Relaxed structures from a DFT study of InSb (F-43m) with Zn on 6.25% of the In sites (9.0×10²⁰ cm⁻³); periodic array of neutral dopants, at the undoped r2SCAN+rVV10 lattice

They can include metastable forms, forms that only their symmetry keeps from distorting, and reference structures, such as a clean host or a free molecule. Many lattices were held, and may come from another functional.

A doped cell (In15ZnSb16), relaxed in r2SCAN on the undoped crystal's lattice:
{"group": "I-43m", "cell": {"a": 13.041}, "sites": [["In", "6b", 0, 0, 0.5], ["In", "24g", 0.0021, 0.2473, 0.2473], ["Sb", "8c", 0.1177, 0.1177, 0.1177], ["Sb", "24g", 0.1254, 0.3742, 0.3742], ["Zn", "2a", 0, 0, 0]]}
